Q: What does r2SCAN+U give for PbY2CoO6 (space group P21/c)?
A: The atomic volume is 12.7 Å³ per atom.

Task: estimate the r2SCAN+rVV10 result for As1 Ge1 (space group R-3m).
Answer: atomic volume 24.1 Å³ per atom

Q: What does r2SCAN+rVV10 give for Bi2 Er1 Na3 Se6 (space group C2/m)?
A: The atomic volume is 25.8 Å³ per atom.

Task: estimate the r2SCAN+rVV10 result for Cs3 Ga1 P2 (space group P21/c).
Answer: atomic volume 37.0 Å³ per atom
In the lab, it shows a volume of 37.64 Å³/atom (diffraction).

Task: estimate the DFT (r2SCAN) result for Au1 C1 Ru1 Y2 (space group P4/mmm).
Answer: atomic volume 19.1 Å³ per atom

Q: What does r2SCAN+rVV10 give for C11H15NO5 (space group P-1)?
A: The atomic volume is 8.6 Å³ per atom.

Q: What does r2SCAN+U+rVV10 give for Br8 Cr1 K3 Rb3 (space group C2/m)?
A: The atomic volume is 38.1 Å³ per atom.

Q: What does r2SCAN+rVV10 give for C19H14N2O3 (space group P-1)?
A: The atomic volume is 9.2 Å³ per atom.

Task: estimate the r2SCAN+rVV10 result for GaSb2Te2Cl4 (space group P-1).
Answer: atomic volume 30.4 Å³ per atom
Measurements on it find a volume of 30.49 Å³/atom (123 K, diffraction).

Q: What does r2SCAN+U give for Cr2 Fe1 O8 Rb1 (space group Pnma)?
A: The atomic volume is 14.6 Å³ per atom.

Q: What does DFT (r2SCAN) give for ZrPtPb (space group F-43m)?
A: The atomic volume is 22.5 Å³ per atom.

Task: estimate the DFT (r2SCAN) result for ScAu5 (space group C2/m).
Answer: atomic volume 17.9 Å³ per atom

Q: What does DFT (r2SCAN) give for Al1 Co4 S8 (space group F-43m)?
A: The atomic volume is 16.6 Å³ per atom.

Q: What does DFT (r2SCAN) give for Rh3Ga5 (space group P-1)?
A: The atomic volume is 15.0 Å³ per atom.

Q: What does DFT (r2SCAN) give for Am4 O9 Y1 (space group Imm2)?
A: The atomic volume is 14.1 Å³ per atom.

Q: What does DFT (r2SCAN) give for Fe1 Rh4 Sn1 Zn2 (space group P4/mmm)?
A: The atomic volume is 14.1 Å³ per atom.